{"formula": "Ba2LaTaO6", "sg": "R-3, #148", "xc": "SCAN", "calculated smallest direct gap [eV]": 4.256}
{"formula": "RbO3Br", "sg": "R3m, #160", "case": "+0.5% biaxial strain in the (0001) plane", "xc": "HSE06@PBE", "calculated smallest direct gap [eV]": 5.286}
{"formula": "cubic boron nitride", "case": "at 8 GPa", "xc": "HSE06", "calculated smallest direct gap [eV]": 10.64, "measured": "BN (hexagonal (h-BN), P63/mmc): smallest direct gap 6.4 eV (film, 300 K, photocurrent spectroscopy)"}
{"formula": "yttrium platinum antimonide", "sg": "F-43m, #216", "case": "at 0.5 GPa", "xc": "rSCAN", "calculated smallest direct gap [eV]": 0.486, "measured": "YPtSb (F-43m) at ambient pressure: band gap 0.16 eV (high-temperature resistivity)"}
{"formula": "wurtzite zinc sulphide", "case": "-3% biaxial strain in the (0001) plane", "xc": "HSE06@PBE", "calculated smallest direct gap [eV]": 3.444, "measured": "unstrained ZnS (2H, P63mc): band gap 3.91 eV (2 K, gap at Gamma)"}
{"formula": "antifluorite potassium selenide", "xc": "GW (G₀W₀@PBE)", "calculated smallest direct gap [eV]": 3.813}
{"formula": "antifluorite sodium selenide", "case": "+1% biaxial strain in the (111) plane", "xc": "PBE0@PBE", "calculated smallest direct gap [eV]": 3.575}
{"formula": "ZrSiC2", "sg": "R3m, #160", "xc": "r2SCAN", "calculated smallest direct gap [eV]": 1.305}
{"formula": "MgAl2GeN4", "sg": "I-4, #82", "xc": "PBEsol", "calculated smallest direct gap [eV]": 2.995}
{"formula": "wurtzite boron arsenide", "xc": "HSE06", "calculated smallest direct gap [eV]": 3.078, "measured": "BAs (F-43m): smallest direct gap 4.12 eV (298 K, ellipsometry)"}
{"formula": "B1 barium selenide", "case": "+2% biaxial strain in the (001) plane, other dimensions held", "xc": "HSE06@PBE", "calculated smallest direct gap [eV]": 3.007, "measured": "unstrained BaSe (NaCl structure, Fm-3m): smallest direct gap 3.66 eV (2 K, at X)"}
{"formula": "MgZn2S2Se", "sg": "I-4m2, #119", "xc": "GLLB-SC", "calculated smallest direct gap [eV]": 3.558}